Calculated properties

Q: What does GGA-PBE give for TiO2-II (-0.8% uniaxial strain parallel to [001])?
A: The lattice parameter a is 4.597 Å, the b-axis lattice constant is 5.587 Å, the lattice parameter c is 4.891 Å, the theoretical density is 4.222 g/cm^3, the avg. NN distance rNN is 1.878 Å and the minimum first-shell coordination distance d_min of Ti is 1.878 Å.
In experiments on TiO2 (Pbcn), a = 4.531, b = 5.501, c = 4.906 Å (powder, on the paper's own axes). In experiments on unstrained TiO2 (α-PbO2 type, Pbcn), the density is 4350 kg/m³ (theoretical density from unit cell).